{"formula": "ordered Cs₀.₅K₁.₅AgAs", "sg": "Pm", "xc": "hybrid DFT (HSE06)", "calculated E_gap [eV]": 1.55}
{"formula": "BaTiO3", "sg": "R-3", "case": "on the lattice of BaZrO3", "xc": "DFT (r2SCAN)", "remark": "without LO-TO splitting", "ω_max(Γ) [cm-1]": 665, "experiment": "unstrained BaTiO3 (tetragonal perovskite, P4mm): highest zone-centre phonon = 520 cm⁻¹ (powder, 300 K, Raman spectroscopy)"}
{"formula": "CaLaAuNi", "sg": "Amm2", "xc": "DFT (r2SCAN)", "near-Fermi-level density of states (DOS, window half-width ≈ 0.2 eV) [states/eV per atom]": 0.692, "average Fermi velocity [10⁵ m/s]": 3.914}
{"formula": "ordered Sc₀.₃₇₅In₀.₃₇₅Ga₀.₂₅N", "sg": "P2/m", "xc": "DFT (r2SCAN)", "calculated E_gap [eV]": 1.75}
{"formula": "1T-titanium disulfide", "sg": "P3̄m1", "case": "-1% uniaxial strain along [11-20]", "xc": "HSE06+D3(BJ)", "mean atomic volume [Å3/atom]": 17.8, "experiment": "unstrained TiS2 (P-3m1): volume = 19.14 Å³/atom (diffraction)"}
{"formula": "Cs₅AgO₂Te", "sg": "P4/mmm", "xc": "r²SCAN+D4", "electron band mass [m_0]": 0.59}
{"formula": "antiperovskite La₃CSn", "xc": "MS1", "formation energy [eV per atom]": -0.54}
{"formula": "sanmartinite (zinc tungstate)", "case": "-2.4% uniaxial strain along [001]", "xc": "DFT (r2SCAN)", "mean atomic volume [Å3/atom]": 10.9, "experiment": "unstrained ZnWO4 (P2/c): volume = 11.03 Å³/atom (diffraction)"}